With hybrid DFT (HSE06), we obtain for a neutral In vacancy (site 1 of 4) in In2AlP2Sb in P3m1 (36-atom cell) a theoretical gap between filled and empty levels of 0.000 eV.

Calculations on the (101) tetragonal Sr-122 surface in I4/mmm (11.3 Å thick film) with PET-OMat-S (machine-learned potential) yield a surface energy of 0.91 J/m2.

Calculations on orthorhombic Fe$_{4}$TeSeO$_{12}$ in Cmmm with revPBE yield a density of states within about 0.4 eV of the Fermi level of 0.437 states/eV per atom, a spin polarisation near the Fermi level of -45.20 % and a largest spin moment on one atom of 1.167 μB.

Calculations on neutral W on the Al site (W$_\text{Al}$) in hexagonal W$_{2}$AlN in P6$_{3}$/mmc (32-atom supercell, elemental reference states) with SevenNet-l3i5 (machine-learned potential) yield a formation energy of 1.42 eV.

Calculations on the (100) surface of PbSn in Pmma (4.7 Å film) with DFT (PBEsol) yield a mean distance to the nearest neighbour of 3.197 Å, a distance between the film's outermost nuclei of 3.163 Å and a shortest distance between two atoms of 3.163 Å.

With PET-OMat-S (machine-learned potential), we obtain for cubic CoPd in Fd-3m a volume of 13.4 Å³/atom.

Calculations on trigonal AgCu in P3m1 with DFT (PBEsol) yield a bulk modulus of 135 GPa.

Calculations on neutral In on the Ge site (In$_\text{Ge}$) in a sheet of GeIn$_{2}$Te$_{4}$ (28-atom supercell) with DFT (PBEsol) yield a work function of 5.05 eV.

Calculations on the (100) orthorhombic Si$_{3}$Ge$_{2}$Sn surface in Imm2 (hydrogen-terminated film, 8.1 Å thick) with SCAN yield an electron affinity of 3.59 eV.

With DFT (r2SCAN), we obtain for monoclinic Ge$_{4}$SnSiN$_{8}$ in Pm (remark: doubtful) a hole mass (harmonic mean over directions) of 4.707 m_e.

Calculations on a two-dimensional crystal of monoclinic TiSn$_{2}$SSe$_{5}$ in Cm (layer count 1) with DFT-LDA (remark: doubtful) yield a work function of 5.80 eV.

With DFT (r2SCAN), we obtain for Au3In in Pmmn a lattice constant a of 4.726 Å, a lattice constant b of 6.005 Å and a lattice constant c of 5.195 Å. In the lab, it shows a = 4.746, b = 5.864, c = 5.168 Å (diffraction, on the paper's own axes).

Calculations on the (0001) rhombohedral Zr$_{3}$N$_{2}$ surface in R-3c (5.2 Å thick film) with DFT-LDA yield a work function of 4.84 eV.

Calculations on orthorhombic cesium triiodide in Pnma with PBE0@PBE yield a theoretical band gap of 3.36 eV. When it is measured, the band gap is 1.79 eV (single crystal).

With MACE-MPA-0 (machine-learned potential), we obtain for SnSiGe2O8 in Pmmm a shear modulus (Hill average) of 119.5 GPa, a Young's modulus (Hill average) of 300.6 GPa, a highest zone-centre vibration of the computed cell of 853.2 cm⁻¹ and an energy of mixing from SnSi3O8 and SnGe3O8 in the Pmmm structure of 31.19 meV/atom.

With PET-OMAD-S (machine-learned potential), we obtain for cubic Nb$_{4}$Si$_{3}$C in Pm-3m a volume of 15.2 Å³/atom.